Computed values

Crystal & Symmetry & System & Functional & Remark & Result & lab value \\
\hline
TeS2 & C2 & - & r2SCAN+rVV10 & the crystal is unstable & energy liberated on incorporation of O2 3.68 eV per molecule & - \\
KPdF3 (potassium palladium fluoride) & #62 & transition: Néel & r2SCAN linear response & - & Weiss temperature from linear-response exchange parameters -905 K; magnon band width W_mag (linear-response method) 323 meV; spin-wave velocity (linear response) 122.6 km/s & - \\
W3CrB2 (tungsten chromium boride) & #42 & - & r²SCAN & - & average volume per atom 11.7 A^3/atom & - \\
caesium hexafluorosilicate & #225 & - & r2SCAN+rVV10 & - & mass density 4.02 g/cm3; E_hull (compound itself excluded from the hull) -83 meV per atom; cohesive energy 4.77 eV/atom & - \\
PaOF3 & #71 & - & r2SCAN+rVV10 & - & calculated bandgap 3.05 eV & - \\
KB2PO6 & #4 & - & r²SCAN & - & enthalpy of formation -2.49 eV/atom & - \\
TaFe3Sb2 (tantalum iron antimonide) & #115 & - & r²SCAN & - & enthalpy of formation 0.06 eV/atom & - \\
CrSbF8 & #15 & - & r2SCAN+U & - & calculated direct gap Eg^dir 3.69 eV & - \\
ScPd2Pb & Fm-3m & - & r²SCAN & - & mass density 10.56 g/cm3; E_hull (compound itself excluded from the hull) 9 meV per atom; cohesive energy 4.46 eV/atom; total density of states (TDOS) at EF 0.44 per eV per atom & - \\
Ca3MnO4 (calcium manganese oxide) & #13 & - & r2SCAN+U & - & enthalpy of formation -2.94 eV/atom & - \\
BaSr4S5 & R-3m & - & r2SCANh & - & net magnetic moment μ 0.00 μB per atom & - \\
BiTeI & P3m1 & - & HSE06 with spin-orbit coupling & - & calculated bandgap 0.44 eV & band gap 0.36 eV (trigonal polar layered, optical spectroscopy) \\
silver vanadium trioxide & #155 & - & GGA-PBE & - & average volume per atom 60.1 A^3/atom & AgVO3 (C2/c): volume 14.08 Å³/atom (diffraction) \\
Na2HgCl4 & Cmmm & - & r2SCAN+rVV10 & - & average volume per atom 24.4 A^3/atom & - \\
LiFeTiO4 & Imma & - & r²SCAN & - & average volume per atom 10.5 A^3/atom & - \\
Y-Fe-Co compound YFe4Co8 & #139 & transition: Curie & LDA linear response & - & Weiss temperature from linear-response exchange parameters 1530 K; magnon band width W_mag (linear-response method) 846 meV; magnon stiffness (linear response) 471 meV Å² & - \\